How well do first-principles methods describe BaIrIn4 (Pmma)?

### Volume
| source | value | notes |
|---|---|---|
| r²SCAN | 25.63 Å³/atom | calculated |
| rev-vdW-DF2 | 25.47 Å³/atom | calculated |
| HISS | 25.15 Å³/atom | calculated |
| PET-OMat-S (machine-learned potential) | 26.18 Å³/atom | calculated |
| HSE06 | 25.44 Å³/atom | calculated |
| GGA-PBEsol | 24.72 Å³/atom | calculated |
| lab | 25.03 Å³/atom | 273 K, diffraction |